Relaxed structures from a DFT study of Nb on C's site in Si2CN4 (Aea2)

They can include metastable forms and reference structures, such as a clean host or a free molecule. Learned potentials proposed many of the starting structures, and made any amorphous part.

A periodic cell (C23N96NbSi48, charge +2, atomic moments summing to 0.7 μB), relaxed in r2SCAN:
168
Lattice="0 -13.9259 0 0 0 -14.5487 10.9346 -6.963 -7.2743" pbc="T T T"
N 10.259 -17.472 -21.081
Si 7.604 -18.135 -19.393
Si 10.399 -16.926 -19.437
Si 8.754 -9.851 -19.434
N 10.81 -15.283 -19.343
N 8.51 -8.185 -19.296
C 8.193 -7.022 -19.232
N 7.886 -5.858 -19.125
N 8.881 -17.21 -18.665
N 10.247 -10.28 -18.669
N 7.499 -10.716 -18.64
Si 8.718 -16.728 -17.013
Si 7.683 -11.061 -16.965
Si 10.414 -9.787 -17.016
Si 4.93 -9.723 -16.972
Si 5.945 -4.078 -16.957
N 8.384 -15.075 -16.866
N 10.844 -8.154 -16.91
C 8.214 -13.882 -16.798
N 8.042 -12.691 -16.68
N 5.178 -8.08 -16.652
C 5.367 -6.886 -16.689
N 5.537 -5.692 -16.657
N 7.459 -17.623 -16.22
N 10.223 -17.09 -16.237
N 6.169 -10.664 -16.22
N 3.43 -10.207 -16.212
N 8.901 -10.073 -16.233
N 4.716 -3.06 -16.228
Si 10.374 -16.69 -14.564
Si 4.814 -16.589 -14.562
Si 8.755 -9.665 -14.56
Si 2.216 -4.308 -14.561
Si 7.598 -17.956 -14.538
Si 0.662 -11.337 -14.544
Si 6.042 -10.998 -14.545
Si 3.276 -9.811 -14.545
N 1.02 -13.067 -14.367
N 10.738 -15.06 -14.337
N 4.72 -14.881 -14.317
Nb 1.835 -14.734 -14.316
C 10.905 -13.866 -14.313
C 5.265 -13.777 -14.331
N 5.701 -12.666 -14.293
N 2.799 -8.21 -14.304
N 8.406 -8.02 -14.344
C 2.85 -7.011 -14.318
C 8.112 -6.849 -14.31
N 2.919 -5.801 -14.273
N 0.284 -1.685 -14.281
N 7.804 -5.682 -14.222
N 6.086 -17.451 -13.8
N 8.862 -17.048 -13.789
N 7.536 -10.637 -13.795
N 4.794 -10.081 -13.79
N 10.252 -10.052 -13.792
N 0.668 -4.2 -13.789
N 3.242 -3.068 -13.843
N 2.109 -10.804 -13.738
N 2.569 -15.03 -12.216
Si 8.724 -16.702 -12.101
Si 7.674 -11.038 -12.123
Si 10.413 -9.759 -12.101
Si 4.954 -9.649 -12.122
Si 0.527 -4.349 -12.06
Si 5.927 -3.985 -12.142
Si 3.166 -2.793 -12.118
Si 2.258 -11.032 -12.036
C 5.39 -6.801 -11.956
C 8.209 -13.871 -11.881
C 2.691 -13.839 -11.859
N 7.986 -12.685 -11.887
N 5.309 -8.006 -11.929
C 0.064 -7.145 -11.884
N 5.454 -5.595 -11.941
N 8.426 -15.059 -11.821
N 10.861 -8.164 -11.766
N 0.27 -5.97 -11.655
N 2.763 -12.671 -11.644
N 7.449 -17.638 -11.381
N 10.221 -17.168 -11.365
N 4.705 -16.916 -11.392
N 6.16 -10.63 -11.381
N 8.895 -10.1 -11.354
N 3.435 -10.008 -11.353
N 2.023 -3.795 -11.356
N 0.706 -10.839 -11.345
Si 7.604 -18.13 -9.731
Si 10.417 -16.914 -9.676
Si 4.915 -16.655 -9.681
Si 5.973 -11.037 -9.72
Si 8.749 -9.829 -9.66
Si 3.266 -9.693 -9.659
Si 2.208 -4.099 -9.655
Si 0.529 -11.117 -9.649
N 7.856 -5.875 -9.578
C 0.035 -13.927 -9.494
C 5.43 -13.848 -9.477
N 5.519 -12.65 -9.521
C 8.196 -7.029 -9.462
N 5.322 -15.048 -9.389
N 2.87 -8.087 -9.364
C 2.76 -6.888 -9.393
N 2.658 -5.688 -9.359
N 10.875 -15.322 -9.332
N 0.18 -12.739 -9.317
N 8.539 -8.181 -9.298
N 6.111 -17.683 -8.965
N 10.222 -10.401 -8.951
N 8.898 -17.279 -8.949
N 7.488 -10.772 -8.948
N 2.053 -10.699 -8.949
N 4.789 -10.057 -8.942
N 0.679 -3.765 -8.941
N 3.391 -3.063 -8.95
Si 8.765 -16.915 -7.278
Si 7.619 -11.245 -7.295
Si 2.208 -11.035 -7.268
Si 10.41 -10.16 -7.277
Si 4.965 -9.747 -7.259
Si 0.511 -4.093 -7.261
Si 5.94 -4.125 -7.281
Si 3.246 -2.732 -7.262
C 8.247 -14.077 -7.083
N 7.936 -12.907 -7.109
N 8.57 -15.243 -7.017
N 2.888 -15.039 -6.974
C 2.737 -13.843 -7.003
N 2.591 -12.648 -6.968
C 5.457 -6.943 -7.022
N 0.138 -5.711 -6.955
N 5.51 -5.739 -7.046
N 5.407 -8.148 -6.936
N 7.469 -17.764 -6.523
N 6.138 -10.791 -6.525
N 0.674 -10.683 -6.546
N 8.891 -10.334 -6.533
N 3.425 -10.057 -6.533
N 2.034 -3.718 -6.533
N 4.758 -3.118 -6.511
Si 0.527 -11.095 -4.889
Si 3.265 -9.698 -4.865
Si 2.203 -4.101 -4.872
Si 4.909 -16.68 -4.833
Si 5.982 -11.073 -4.833
C 0.074 -13.933 -4.605
C 5.443 -13.874 -4.552
N 0.252 -12.742 -4.644
N 2.878 -8.085 -4.572
C 2.79 -6.884 -4.619
N 2.714 -5.681 -4.598
N 5.281 -15.069 -4.518
N 5.593 -12.681 -4.509
N 6.106 -17.682 -4.09
N 2.034 -10.674 -4.132
N 4.773 -10.073 -4.1
N 0.671 -3.84 -4.12
N 3.357 -3.057 -4.089
N 2.775 -12.793 -2.515
Si 2.243 -11.117 -2.506
Si 0.526 -4.323 -2.482
Si 3.17 -2.837 -2.409
C 2.695 -13.951 -2.27
N 0.275 -5.977 -2.27
C 0.094 -7.168 -2.195
N 2.579 -15.137 -1.862
N 0.727 -10.976 -1.686
N 2.022 -3.899 -1.678

A periodic cell (C11N48NbSi24, charge +1), relaxed in r2SCAN with forces of up to 0.21 eV/Å left:
84
Lattice="10.9346 0 0 5.4673 -6.963 -7.2743 5.4673 6.963 -7.2743" pbc="T T T"
C 16.396 -0.012 -14.274
Nb 10.928 -0.008 -12.895
N 19.882 -0.949 -12.09
N 12.91 0.937 -12.09
C 13.564 -0.116 -11.94
C 19.229 0.104 -11.934
N 14.058 -1.188 -11.784
N 18.737 1.176 -11.77
Si 13.166 -4.181 -9.689
Si 7.688 -4.1 -9.712
Si 10.443 -2.858 -9.694
Si 15.885 -2.842 -9.704
Si 11.419 2.835 -9.7
Si 16.904 2.827 -9.701
Si 14.165 4.084 -9.712
Si 8.696 4.163 -9.689
N 10.887 -1.219 -9.511
N 16.287 -1.21 -9.522
C 10.928 -0.012 -9.506
C 16.395 -0.008 -9.529
N 10.969 1.196 -9.541
N 16.502 1.195 -9.507
N 8.91 -3.147 -8.951
N 12.948 3.126 -8.951
N 11.642 -3.832 -8.939
N 17.1 -3.798 -8.944
N 14.365 -3.178 -8.946
N 7.489 3.167 -8.949
N 10.22 3.803 -8.941
N 15.69 3.786 -8.945
Si 11.462 -4.165 -7.262
Si 5.922 -4.095 -7.259
Si 8.716 -2.835 -7.269
Si 14.171 -2.769 -7.282
Si 7.686 2.752 -7.287
Si 13.142 2.818 -7.268
Si 10.395 4.138 -7.264
Si 15.937 4.077 -7.261
N 13.612 -1.189 -7.07
N 8.238 1.17 -7.085
N 11.065 -5.777 -6.95
N 8.274 -1.239 -6.955
C 8.249 -0.035 -7.046
C 13.608 0.017 -7.043
N 13.589 1.221 -6.961
N 10.791 5.753 -6.967
N 5.316 -5.592 -6.74
N 5.603 5.578 -6.744
N 7.495 -3.838 -6.551
N 14.364 3.823 -6.553
N 12.992 -3.807 -6.525
N 10.242 -3.174 -6.532
N 15.718 -2.972 -6.549
N 6.143 2.957 -6.547
N 11.617 3.153 -6.53
N 8.867 3.783 -6.522
Si 7.572 -4.214 -4.887
Si 10.336 -2.816 -4.852
Si 11.525 2.797 -4.851
Si 14.286 4.199 -4.889
Si 13.076 -4.085 -4.843
Si 4.893 -2.771 -4.845
Si 6.028 2.754 -4.843
Si 8.783 4.07 -4.841
N 10.52 -1.15 -4.579
C 10.93 -0.01 -4.599
N 11.339 1.131 -4.574
C 5.46 -0.006 -4.46
N 5.194 -1.178 -4.423
N 5.724 1.166 -4.406
N 6.107 -3.77 -4.107
N 11.597 -3.704 -4.089
N 8.864 -3.385 -4.099
N 3.4 -3.214 -4.09
N 7.521 3.201 -4.089
N 12.995 3.369 -4.1
N 10.264 3.686 -4.091
N 4.819 3.759 -4.106
N 8.261 -1.251 -2.305
C 2.735 0.029 -2.267
C 8.19 -0.046 -2.268
N 2.647 1.232 -2.31
N 2.833 -1.174 -2.185
N 8.108 1.158 -2.192

A periodic cell (C11N48NbSi24, charge +1), relaxed in r2SCAN with forces of up to 0.13 eV/Å left:
84
Lattice="10.9346 0 0 5.4673 -6.963 -7.2743 5.4673 6.963 -7.2743" pbc="T T T"
C 16.33 0.063 -14.258
N 19.361 -1.152 -12.025
C 19.219 0.042 -11.959
N 13.77 -1.195 -11.8
C 13.636 0.004 -11.789
N 19.077 1.238 -11.844
N 13.511 1.206 -11.703
Si 13.093 -4.149 -9.676
Si 7.717 -4.029 -9.742
Si 15.861 -2.863 -9.706
Si 10.421 -2.722 -9.703
Si 16.97 2.713 -9.702
Si 11.403 2.947 -9.668
Si 8.626 4.218 -9.657
Si 14.263 4.168 -9.64
N 10.749 -1.07 -9.492
N 16.058 -1.222 -9.426
C 16.382 -0.067 -9.45
C 10.891 0.13 -9.442
N 16.695 1.094 -9.41
N 11.025 1.329 -9.333
N 17.165 -3.704 -8.969
N 11.623 -3.695 -8.921
N 14.388 -3.328 -8.928
N 8.92 -3.124 -8.928
N 7.514 3.136 -8.914
N 12.928 3.359 -8.924
N 15.747 3.652 -8.923
N 10.19 3.987 -8.943
N 16.629 -5.93 -7.659
Si 6.003 -4.273 -7.337
Si 14.217 -2.884 -7.272
Si 13.076 2.787 -7.293
Si 11.435 -4.082 -7.249
Si 8.685 -2.848 -7.235
C 13.641 -0.054 -7.16
N 13.355 1.12 -7.214
Si 7.719 2.703 -7.246
Si 15.92 3.834 -7.192
Si 10.347 4.22 -7.231
N 13.921 -1.226 -7.072
N 8.345 1.143 -7.074
N 11.025 -5.708 -7.045
C 8.264 -0.06 -7.024
N 8.199 -1.261 -6.911
N 10.693 5.834 -6.873
N 5.497 5.412 -6.836
N 7.509 -3.908 -6.51
N 12.953 -3.766 -6.501
N 15.699 -3.348 -6.509
N 10.224 -3.116 -6.482
N 6.163 2.802 -6.484
N 11.577 3.207 -6.54
N 14.367 3.606 -6.507
N 8.83 3.805 -6.506
Si 4.91 -2.841 -4.868
Si 11.466 2.861 -4.861
Si 14.238 4.165 -4.891
Si 7.65 -4.15 -4.797
Si 13.137 -4.126 -4.83
Si 10.4 -2.795 -4.804
N 5.303 -1.203 -4.752
Si 5.986 2.711 -4.77
Si 8.689 4.149 -4.827
C 11.007 0.007 -4.569
N 11.186 1.196 -4.597
C 5.445 -0.028 -4.543
N 10.852 -1.191 -4.418
N 5.583 1.145 -4.271
N 6.128 -3.754 -4.073
N 11.603 -3.82 -4.086
N 3.371 -3.075 -4.07
N 8.856 -3.096 -4.06
N 7.511 3.125 -4.074
N 12.975 3.272 -4.123
N 4.795 3.788 -4.092
N 10.218 3.767 -4.106
N 2.723 1.249 -2.356
C 2.607 0.072 -2.221
C 8.387 0.04 -2.067
N 7.86 1.1 -2.141
N 2.363 -1.145 -2.006
N 9.011 -1.042 -1.93
Nb 11.104 -0.626 -1.08

A periodic cell (C11N48NbSi24, charge -1), relaxed in r2SCAN with forces of up to 0.13 eV/Å left:
84
Lattice="10.9346 0 0 5.4673 -6.963 -7.2743 5.4673 6.963 -7.2743" pbc="T T T"
C 16.347 0.049 -14.341
Nb 10.713 -0.223 -12.953
C 19.619 0.184 -12.314
N 19.83 -1.095 -11.976
N 13.596 -1.138 -11.9
C 13.653 0.08 -11.874
N 18.685 0.989 -11.936
N 13.64 1.283 -11.782
Si 8.693 4.131 -9.753
Si 13.149 -4.16 -9.709
Si 7.673 -4.116 -9.711
Si 10.422 -2.851 -9.737
Si 15.886 -2.841 -9.668
Si 11.432 2.849 -9.725
Si 16.92 2.782 -9.727
Si 14.182 4.127 -9.699
N 10.885 -1.213 -9.576
C 10.94 -0.005 -9.564
N 11.011 1.202 -9.565
N 16.301 -1.236 -9.368
C 16.465 -0.041 -9.431
N 16.624 1.15 -9.407
N 11.633 -3.792 -8.962
N 14.354 -3.184 -8.959
N 8.907 -3.146 -8.961
N 7.48 3.206 -8.96
N 12.94 3.16 -8.959
N 15.659 3.665 -8.97
N 10.208 3.8 -8.963
N 17.085 -3.856 -8.927
Si 11.46 -4.12 -7.281
Si 14.185 -2.84 -7.278
Si 8.781 -2.738 -7.292
Si 13.07 2.792 -7.278
Si 7.667 2.871 -7.289
Si 15.822 4.068 -7.3
Si 10.371 4.195 -7.292
Si 6.028 -4.156 -7.2
N 8.443 -1.098 -7.097
C 13.532 -0.046 -7.065
C 8.311 0.097 -7.084
N 16.142 5.687 -7.128
N 10.938 -5.711 -7.04
N 13.717 -1.234 -7.027
N 13.318 1.14 -7.049
N 8.204 1.295 -7.011
N 10.799 5.809 -7.047
N 12.988 -3.842 -6.553
N 15.72 -3.095 -6.561
N 5.827 -5.645 -6.504
N 7.561 -3.647 -6.528
N 10.296 -3.081 -6.537
N 6.137 3.1 -6.543
N 11.565 3.209 -6.53
N 14.32 3.668 -6.519
N 8.845 3.898 -6.536
Si 13.107 -4.307 -4.882
Si 7.686 -4.066 -4.876
Si 4.885 -2.848 -4.869
Si 6.025 2.747 -4.868
Si 14.242 4.2 -4.871
Si 10.432 -2.765 -4.842
Si 11.448 2.902 -4.841
Si 8.693 4.209 -4.849
N 10.816 -1.132 -4.564
C 5.449 -0.051 -4.587
C 10.959 0.067 -4.579
N 5.793 1.103 -4.586
N 5.104 -1.203 -4.523
N 11.105 1.267 -4.537
N 11.61 -3.794 -4.12
N 6.176 -3.714 -4.105
N 3.409 -3.322 -4.117
N 8.892 -3.095 -4.116
N 7.522 3.182 -4.111
N 12.948 3.321 -4.09
N 4.789 3.666 -4.109
N 10.217 3.872 -4.101
N 2.857 -1.187 -2.299
C 2.754 0.015 -2.316
N 2.675 1.221 -2.308
C 8.2 -0.02 -2.173
N 8.057 1.178 -2.182
N 8.326 -1.217 -2.116

A periodic cell (C23N96NbSi48, charge -1), relaxed in r2SCAN:
168
Lattice="0 -13.9259 0 0 0 -14.5487 10.9346 -6.963 -7.2743" pbc="T T T"
N 10.231 -17.039 -21.095
Nb 10.679 -7.205 -20.256
C 8.658 -6.796 -19.599
Si 7.632 -18.237 -19.422
Si 10.344 -16.776 -19.406
Si 8.782 -9.738 -19.432
N 8.868 -8.074 -19.246
N 7.762 -5.972 -19.172
N 10.594 -15.132 -19.061
C 10.924 -13.976 -19.123
N 8.867 -17.246 -18.653
N 7.505 -10.643 -18.653
N 10.271 -10.244 -18.658
Si 8.699 -16.788 -17.005
Si 7.675 -11.089 -17.002
Si 4.943 -9.765 -16.994
Si 10.42 -9.821 -17.004
Si 5.969 -4.147 -16.984
N 8.325 -15.139 -16.802
C 8.189 -13.938 -16.824
N 8.054 -12.736 -16.796
N 10.857 -8.186 -16.801
N 5.344 -8.145 -16.764
C 5.451 -6.944 -16.749
N 5.536 -5.745 -16.649
N 7.482 -17.721 -16.216
N 10.216 -17.131 -16.224
N 6.161 -10.735 -16.237
N 8.911 -10.151 -16.233
N 3.425 -10.104 -16.235
N 4.767 -3.144 -16.241
Si 10.374 -16.765 -14.55
Si 4.92 -16.691 -14.573
Si 6.001 -11.064 -14.559
Si 8.753 -9.782 -14.562
Si 3.294 -9.709 -14.565
Si 2.217 -4.105 -14.567
Si 7.63 -18.069 -14.541
Si 0.548 -11.127 -14.457
N 5.319 -15.071 -14.306
N 10.748 -15.134 -14.308
C 5.457 -13.874 -14.323
C 10.933 -13.943 -14.327
N 5.598 -12.678 -14.272
N 2.978 -8.073 -14.334
N 8.408 -8.147 -14.312
C 8.184 -6.962 -14.313
C 2.845 -6.878 -14.343
N 2.736 -5.681 -14.286
N 7.963 -5.777 -14.249
N 6.12 -17.667 -13.805
N 8.867 -17.119 -13.791
N 0.35 -12.624 -13.775
N 7.525 -10.74 -13.815
N 2.079 -10.612 -13.785
N 10.263 -10.156 -13.812
N 4.809 -10.068 -13.81
N 0.689 -3.868 -13.819
N 3.394 -3.075 -13.821
Si 8.725 -16.765 -12.109
Si 7.649 -11.112 -12.139
Si 2.216 -11.021 -12.134
Si 10.413 -9.826 -12.126
Si 4.942 -9.705 -12.131
Si 0.567 -4.213 -12.143
Si 5.944 -4.072 -12.129
Si 3.226 -2.734 -12.145
N 2.666 -15.049 -11.926
C 8.176 -13.941 -11.892
C 2.719 -13.831 -11.888
N 7.95 -12.756 -11.881
N 5.336 -8.081 -11.864
C 5.412 -6.877 -11.881
N 8.398 -15.126 -11.847
N 2.709 -12.631 -11.785
N 10.794 -8.206 -11.845
N 0.324 -5.854 -11.84
N 5.481 -5.672 -11.836
N 7.474 -17.706 -11.383
N 10.227 -17.17 -11.357
N 0.705 -10.684 -11.367
N 6.146 -10.694 -11.389
N 8.892 -10.187 -11.397
N 3.427 -10.047 -11.371
N 2.065 -3.76 -11.39
N 4.76 -3.033 -11.394
Si 7.634 -18.116 -9.712
Si 10.396 -16.841 -9.666
Si 4.93 -16.688 -9.697
Si 0.525 -11.09 -9.715
Si 5.963 -11.061 -9.716
Si 8.733 -9.844 -9.714
Si 3.245 -9.738 -9.691
Si 2.222 -4.117 -9.715
C 0.038 -13.946 -9.526
C 5.421 -13.876 -9.464
N 0.175 -12.746 -9.522
N 5.529 -12.678 -9.49
N 8.406 -8.203 -9.482
C 8.184 -7.019 -9.503
N 7.941 -5.835 -9.493
N 10.772 -15.213 -9.405
N 5.302 -15.073 -9.379
N 2.834 -8.129 -9.38
C 2.738 -6.928 -9.446
N 2.643 -5.728 -9.446
N 6.127 -17.697 -8.975
N 8.871 -17.188 -8.951
N 7.474 -10.759 -8.962
N 2.034 -10.736 -8.951
N 10.205 -10.331 -8.977
N 0.702 -3.804 -8.958
N 3.411 -3.124 -8.961
N 4.76 -10.088 -8.946
Si 8.698 -16.8 -7.28
Si 7.623 -11.16 -7.289
Si 2.186 -11.094 -7.274
Si 10.365 -9.887 -7.312
Si 4.917 -9.765 -7.259
Si 0.547 -4.16 -7.284
Si 5.969 -4.147 -7.297
Si 3.264 -2.801 -7.276
N 10.664 -8.26 -7.161
N 8.224 -15.193 -7.069
C 8.074 -14 -7.101
N 7.9 -12.808 -7.086
N 5.49 -5.754 -7.098
N 2.857 -15.111 -6.998
C 2.716 -13.915 -7.037
N 2.568 -12.719 -7.017
C 5.405 -6.953 -7.043
N 0.183 -5.789 -7.013
N 5.3 -8.153 -6.945
N 7.487 -17.781 -6.546
N 0.666 -10.761 -6.521
N 6.119 -10.761 -6.536
N 8.871 -10.283 -6.525
N 3.393 -10.126 -6.521
N 2.058 -3.794 -6.541
N 4.781 -3.145 -6.536
Si 4.947 -16.732 -4.854
Si 6.011 -11.083 -4.852
Si 2.224 -4.153 -4.866
Si 0.524 -11.142 -4.843
Si 3.241 -9.792 -4.838
N 5.297 -15.098 -4.587
C 5.503 -13.91 -4.601
N 0.19 -12.781 -4.613
N 5.712 -12.723 -4.554
N 2.857 -8.168 -4.565
C 2.755 -6.968 -4.618
N 2.653 -5.767 -4.615
C 0.022 -0.049 -4.616
N 6.139 -17.722 -4.109
N 2.027 -10.761 -4.08
N 4.761 -10.154 -4.109
N 0.694 -3.848 -4.123
N 3.414 -3.154 -4.121
Si 2.206 -11.116 -2.394
Si 0.549 -4.231 -2.447
Si 3.249 -2.804 -2.445
N 2.869 -15.115 -2.161
C 2.76 -13.917 -2.184
N 2.683 -12.715 -2.161
C 0.07 -7.069 -2.2
N 0.322 -5.89 -2.217
N 2.042 -3.783 -1.698
N 0.682 -10.837 -1.633

A periodic cell (C23N96NbSi48, charge -3), relaxed in r2SCAN with forces of up to 0.12 eV/Å left:
168
Lattice="0 -13.9259 0 0 0 -14.5487 10.9346 -6.963 -7.2743" pbc="T T T"
N 10.931 -19.471 -21.403
N 10.218 -16.836 -21.07
Si 7.663 -18.102 -19.394
Si 10.374 -16.689 -19.373
Si 8.763 -9.796 -19.425
C 8.2 -6.987 -19.159
N 8.367 -8.18 -19.139
N 7.988 -5.802 -19.089
C 10.92 -13.904 -18.982
N 10.648 -15.076 -18.921
N 7.526 -10.756 -18.654
N 10.263 -10.173 -18.662
N 8.862 -17.124 -18.636
Si 8.708 -16.776 -16.962
Si 7.679 -11.118 -16.981
Si 4.917 -9.815 -16.965
Si 10.42 -9.79 -16.997
Si 5.955 -4.144 -16.972
N 8.325 -15.148 -16.671
C 8.181 -13.952 -16.725
N 8.036 -12.753 -16.715
N 5.272 -8.171 -16.74
N 10.754 -8.159 -16.721
C 5.429 -6.975 -16.749
N 5.588 -5.78 -16.705
N 7.487 -17.744 -16.22
N 10.222 -17.138 -16.207
C 2.445 -14.142 -16.165
N 6.177 -10.736 -16.218
N 3.433 -10.221 -16.213
N 8.909 -10.166 -16.228
N 4.772 -3.138 -16.244
Si 4.915 -16.713 -14.567
Si 8.748 -9.803 -14.554
Si 3.262 -9.749 -14.559
Si 2.243 -4.096 -14.573
Si 7.631 -18.084 -14.542
Si 10.389 -16.786 -14.536
Si 5.991 -11.091 -14.54
Si 0.467 -10.985 -14.506
N 3.026 -8.08 -14.426
C 2.906 -6.883 -14.446
N 2.83 -5.68 -14.426
N 10.764 -15.151 -14.279
N 5.391 -15.11 -14.308
C 10.932 -13.958 -14.332
Nb 1.291 -13.872 -14.336
C 5.498 -13.912 -14.319
N 5.646 -12.716 -14.275
N 8.394 -8.169 -14.301
C 8.195 -6.979 -14.315
N 7.996 -5.791 -14.27
N 0.159 -1.383 -14.236
N 6.123 -17.707 -13.805
N 8.87 -17.133 -13.796
N 7.517 -10.743 -13.793
N 2.005 -10.554 -13.767
N 10.258 -10.177 -13.801
N 4.782 -10.119 -13.793
N 0.685 -4.009 -13.824
N 3.407 -3.086 -13.808
C 2.457 -13.871 -12.382
Si 8.715 -16.757 -12.124
Si 2.187 -11.128 -12.139
Si 7.655 -11.1 -12.114
Si 4.906 -9.765 -12.113
Si 10.418 -9.821 -12.121
Si 0.582 -4.169 -12.127
Si 5.949 -4.106 -12.122
Si 3.226 -2.618 -12.128
N 8.327 -15.123 -11.919
C 8.173 -13.928 -11.907
N 10.785 -8.192 -11.882
N 5.334 -8.138 -11.861
C 10.898 -6.993 -11.879
C 5.452 -6.938 -11.885
N 2.921 -14.969 -11.798
N 2.622 -12.687 -11.799
N 8.024 -12.732 -11.845
N 5.58 -5.739 -11.85
N 0.251 -5.766 -11.668
N 7.489 -17.711 -11.38
N 10.233 -17.094 -11.37
N 0.672 -10.676 -11.362
N 6.144 -10.726 -11.366
N 8.894 -10.155 -11.377
N 3.397 -10.08 -11.364
N 2.075 -3.735 -11.388
N 4.766 -3.111 -11.386
Si 7.653 -18.08 -9.702
Si 4.927 -16.709 -9.713
Si 10.37 -16.703 -9.689
Si 0.528 -11.107 -9.721
Si 5.978 -11.096 -9.692
Si 3.242 -9.774 -9.693
Si 8.756 -9.802 -9.69
Si 2.223 -4.117 -9.731
N 10.527 -15.027 -9.492
C 10.932 -13.892 -9.485
C 8.222 -6.974 -9.476
N 7.988 -5.792 -9.474
C 0.001 -0.003 -9.488
N 5.352 -15.113 -9.358
C 5.477 -13.917 -9.433
N 0.15 -12.734 -9.439
N 5.646 -12.724 -9.414
N 8.43 -8.161 -9.447
N 2.896 -8.14 -9.373
C 2.747 -6.944 -9.446
N 2.603 -5.747 -9.447
N 6.135 -17.718 -8.963
N 7.492 -10.72 -8.95
N 10.232 -10.241 -8.952
N 0.706 -3.783 -8.956
N 8.86 -17.115 -8.946
N 2.016 -10.721 -8.92
N 4.755 -10.141 -8.925
N 3.428 -3.171 -8.945
Si 8.688 -16.714 -7.274
Si 2.175 -11.128 -7.26
Si 7.676 -11.096 -7.28
Si 10.479 -9.829 -7.266
Si 0.548 -4.168 -7.29
Si 6.001 -4.16 -7.29
Si 3.269 -2.841 -7.273
Si 4.906 -9.803 -7.244
N 8.083 -15.136 -7.105
C 8.072 -13.931 -7.095
N 0.163 -5.8 -7.052
N 2.885 -15.146 -6.988
C 2.712 -13.954 -7.037
N 2.533 -12.762 -7.024
N 8.041 -12.726 -7.031
N 5.24 -8.17 -6.961
C 5.438 -6.981 -7.031
N 5.628 -5.793 -7.04
N 7.511 -17.743 -6.522
N 0.669 -10.776 -6.486
N 6.155 -10.748 -6.518
N 3.4 -10.189 -6.483
N 8.908 -10.167 -6.539
N 2.057 -3.826 -6.53
N 4.779 -3.213 -6.534
Si 4.94 -16.764 -4.862
Si 0.515 -11.144 -4.8
Si 6.006 -11.124 -4.843
Si 3.226 -9.867 -4.791
Si 2.233 -4.176 -4.846
N 5.403 -15.148 -4.688
C 5.499 -13.949 -4.65
N 0.044 -12.753 -4.567
N 5.631 -12.75 -4.585
C 2.705 -7.031 -4.606
N 2.604 -5.828 -4.641
N 2.799 -8.236 -4.523
N 6.143 -17.739 -4.103
N 4.777 -10.167 -4.094
N 0.703 -3.83 -4.115
N 3.432 -3.192 -4.115
N 2.046 -10.886 -4.044
N 3.049 -14.894 -2.505
Si 3.256 -2.632 -2.458
Si 0.587 -4.129 -2.416
Si 2.151 -11.248 -2.305
N 0.395 -5.792 -2.16
N 2.058 -3.656 -1.683
N 2.227 -12.812 -1.646
N 0.688 -10.577 -1.65

A periodic cell (C11N48NbSi24, charge -3), relaxed in r2SCAN with forces of up to 0.24 eV/Å left:
84
Lattice="10.9346 0 0 5.4673 -6.963 -7.2743 5.4673 6.963 -7.2743" pbc="T T T"
C 16.456 -0.043 -14.314
Nb 12.191 0.129 -14.32
C 13.415 -0.269 -12.569
N 13.232 1.054 -12.513
N 19.215 -1.268 -11.782
C 19.112 -0.062 -11.844
N 18.971 1.138 -11.825
N 13.983 -1.074 -11.706
Si 13.167 -4.173 -9.712
Si 10.412 -2.881 -9.706
Si 15.855 -2.758 -9.707
Si 11.423 2.803 -9.712
Si 16.958 2.859 -9.672
Si 14.174 4.049 -9.723
Si 8.724 4.333 -9.71
Si 7.623 -4.274 -9.592
N 10.779 -1.239 -9.48
C 10.93 -0.042 -9.493
N 16.078 -1.103 -9.427
C 16.411 0.05 -9.441
N 11.071 1.157 -9.436
N 16.76 1.205 -9.384
N 11.649 -3.824 -8.942
N 17.116 -3.582 -8.941
N 8.921 -3.269 -8.946
N 14.355 -3.195 -8.944
N 12.937 3.143 -8.929
N 7.501 3.334 -8.935
N 15.66 3.709 -8.935
N 10.227 3.781 -8.942
Si 11.483 -4.181 -7.264
Si 5.91 -3.966 -7.256
Si 8.755 -2.78 -7.299
Si 14.148 -2.785 -7.279
Si 13.125 2.803 -7.252
Si 7.677 2.89 -7.283
Si 10.401 4.12 -7.264
N 8.616 -1.091 -7.216
C 8.385 0.09 -7.186
Si 15.899 4.161 -7.25
N 13.451 -1.23 -7.149
C 13.507 -0.025 -7.1
N 8.2 1.28 -7.121
N 11.101 -5.805 -7.003
N 13.539 1.178 -7
N 5.521 5.675 -7.022
N 10.912 5.718 -7.019
N 5.382 -5.453 -6.883
N 13.003 -3.84 -6.511
N 7.448 -3.496 -6.504
N 10.254 -3.22 -6.522
N 15.683 -2.829 -6.541
N 6.13 3.026 -6.534
N 11.597 3.116 -6.497
N 14.341 3.759 -6.505
N 8.879 3.853 -6.507
Si 7.6 -4.262 -4.961
Si 13.173 -4.176 -4.827
Si 10.364 -2.912 -4.834
Si 4.939 -2.78 -4.837
Si 6.028 2.787 -4.847
Si 11.456 2.762 -4.805
Si 14.181 4.07 -4.817
Si 8.736 4.266 -4.819
N 10.611 -1.25 -4.558
C 10.842 -0.065 -4.588
N 11.039 1.127 -4.58
C 5.538 -0.016 -4.466
N 5.44 -1.214 -4.418
N 5.673 1.183 -4.443
N 6.132 -3.817 -4.106
N 11.642 -3.802 -4.092
N 8.877 -3.382 -4.096
N 3.428 -3.176 -4.093
N 13 3.032 -4.058
N 7.533 3.195 -4.102
N 4.786 3.742 -4.105
N 10.258 3.777 -4.092
N 3.049 -0.96 -2.461
N 8.317 -1.259 -2.296
C 8.2 -0.058 -2.27
N 8.059 1.143 -2.223
C 2.443 -0.203 -1.577
N 2.2 1.121 -1.63
